{"compound": "Cu(NH3)2(C2N3)2", "space_group": "P21/c", "measured": "volume 11.93 Å³/atom (298 K, diffraction)", "method": "r2SCAN+rVV10", "atomic volume [Å^3/atom]": 10.8}